DFT results

crystal; space group; case; method; remark; result; measured
TaPd₆Sb (tantalum palladium antimonide); P4/mmm; -; HSE12s; without LO-TO splitting; highest optical phonon frequency at Γ 213 1/cm; -
Sb₂AlNAs₂; P3̄m1; -; PET-OMAD-S (machine-learned potential); -; "elastic stiffness constant C44 43.68 GPa; Poisson's ratio (Voigt–Reuss–Hill average) 0.351; polycrystalline longitudinal sound velocity 4.543 km s⁻¹; transverse wave speed c_T in a polycrystalline solid 2.176 km s⁻¹; elastic Debye temperature θ_D 274.5 K"; -
intermetallic HfZrNb₂Ga₂; I4mm; -; MS2; doubtful: it includes the strain energy of another functional's geometry; energy difference ΔE with respect to the P4/mmm ordered configuration 0.015 meV atom⁻¹; -
ScBN2; Pmma; -; rev-vdW-DF2; -; harmonic average of the effective mass of holes over crystal directions 0.594 m_e; -
intermetallic Zr₈Fe₃Pt; C222; +3.6% [001]/[010] shear strain; OFR2; -; electronic density of states near the Fermi level (within about 0.4 eV) 1.061 states/eV per atom; -
strontium pyroniobate; Cmc2₁; -2.4% [001] uniaxial strain, lateral dimensions fixed; r2SCAN; -; "average nearest-neighbor distance 2.007 Å; smallest first-neighbour distance of oxygen 1.818 Å; longest center-to-vertex distance in the O coordination polyhedron 2.203 Å"; -
TiSn3S7Se; R3m; -1% uniaxial strain along [0001]; WC; -; harmonic average of the effective mass of holes over crystal directions 0.832 m_e; -
D024 TiPt₃; -; +1.5% (101̄0) biaxial strain; r2SCAN; -; "cell parameter a 5.527 Å; cell parameter along the c axis 9.183 Å; ρ 17.08 g/cm³; average nearest-neighbor distance 2.761 Å; smallest first-neighbour distance of titanium 2.763 Å; longest center-to-vertex distance in the Ti coordination polyhedron 2.820 Å"; unstrained TiPt3 (D0_24, P63/mmc): a = 5.52, c = 9.019 Å
LuNi₂ Laves phase; -; fixed PuNi₂ cell; PBEsol; -; "average nearest-neighbor distance 2.612 Å; ⟨d_NN⟩ (Lu site, 16-fold coordination) 2.929 Å"; -
Pb2Zr3O8; C2/m; -; HSE06+BSE; -; BSE refractive index at 589 nm 2.307; -
Ag₃Sb₂ (silver antimonide); Ibam; -; r2SCAN; -; electronic density of states near the Fermi level (within about 0.2 eV) 0.411 states/eV per atom; -
Mo12As3P; Fm-3; -; r2SCAN; -; V/N 15 A^3/atom; -
V₂Se₃Te; R3m; fixed Mo₂Se₃Te cell; r2SCAN+rVV10; -; calculated E_gap 0.0 eV; -
YRhC (yttrium rhodium carbide); P4₂/mmc; -; PET-OMat-S (machine-learned potential); -; incompressibility 134 GPa; -
W2CoPtSi2; R-3m; -; HSE03; -; electronic density of states near the Fermi level (within about 0.2 eV) 0.617 states/eV per atom; -
InGa₃Al₂N₆ (indium gallium aluminum nitride); C222; -; SG4; -; harmonic average of the effective mass of holes over crystal directions 0.419 m_e; -
intermetallic BaCdIn; C2/m; -; r2SCAN; -; V/N 32 A^3/atom; -
intermetallic Ta₃Pd₂; I4/mmm; +1.5% (100) biaxial strain; r2SCAN; -; "electronic density of states near the Fermi level (within about 0.2 eV) 0.666 states/eV per atom; mean biaxial stress (tension positive) 1.704 GPa"; -
ZrNi3Ge2Si2; Pm; -; r2SCAN+rVV10; -; enthalpy of formation -0.4 eV per atom; -
intermetallic TiMo₄Cu; F4̄3m; -; r2SCAN; without LO-TO splitting; highest optical phonon frequency at Γ 327 1/cm; -
Pd2CoNiSb8; P-1; +1.5% biaxial strain in the (001) plane, other dimensions held; BEEF-vdW; -; electronic density of states near the Fermi level (within about 0.4 eV) 0.493 states/eV per atom; -
RuMn; P4/mmm; -; rMS-RPBEl; -; "electronic density of states near the Fermi level (within about 0.4 eV) 1.128 states/eV per atom; largest atomic spin magnetic moment 2.430 μB"; -
stannite-type copper zinc germanium selenide; -; -; TPSSh; -; calculated E_gap 0.5 eV; Cu2ZnGeSe4 (tetragonal): band gap 1.63 eV
V3GeN; Cmcm; -; r2SCAN; -; "cell parameter a 3.029 Å; lattice parameter b 10.04 Å; cell parameter along the c axis 7.733 Å; ρ 6.767 g/cm³; average nearest-neighbor distance 2.102 Å; smallest first-neighbour distance of vanadium 1.965 Å"; -
BePb5S4Te2; P3m1; -; PBEsol; -; harmonic average of the effective mass of holes over crystal directions 1.161 m_e; -
intermetallic TaV₄Mo; Cmmm; -; PBEsol; -; "electronic density of states near the Fermi level (within about 0.2 eV) 1.256 states/eV per atom; Hill shear modulus 62.89 GPa; Hill Young's modulus E_H 171.5 GPa; Poisson's ratio (Voigt–Reuss–Hill average) 0.364; polycrystalline longitudinal sound velocity 5.597 km s⁻¹; transverse wave speed c_T in a polycrystalline solid 2.591 km s⁻¹"; -
triiron aluminide; Fm3̄m; +0.75% uniaxial deformation along [110]; MEAM (force field); -; "ΔE vs. the undeformed cell 0.456 meV atom⁻¹; σ_uniaxial (tensile > 0) 1.634 GPa"; -
Bi₄Te₄SeS; P2/m; -1.5% uniaxial deformation along [010]; evGW@r2SCAN; -; calculated minimum direct band gap 0.760 eV; -
BaMg2Si2O7; C2/c; +1.5% biaxial strain in the (001) plane; r2SCAN; -; "cell parameter a 7.353 Å; lattice parameter b 12.88 Å; cell parameter along the c axis 13.59 Å; ρ 3.655 g/cm³; average nearest-neighbor distance 1.771 Å; smallest first-neighbour distance of magnesium 1.956 Å"; BaMg2Si2O7 (C2/c): a = 7.241, b = 12.71, c = 13.75 Å (295 K, powder XRD, on the paper's own axes)
Mg3HfAu4; P4/mmm; -; OFR2; -; enthalpy of formation -0.6 eV per atom; -
intermetallic Zr₂Ta₃Cr; R3̄m; -; PBEsol; -; V/N 18 A^3/atom; -
CuIn2Bi; R3m; +2.4% biaxial strain in the (0001) plane; HSE06; -; calculated E_gap 0.0 eV; -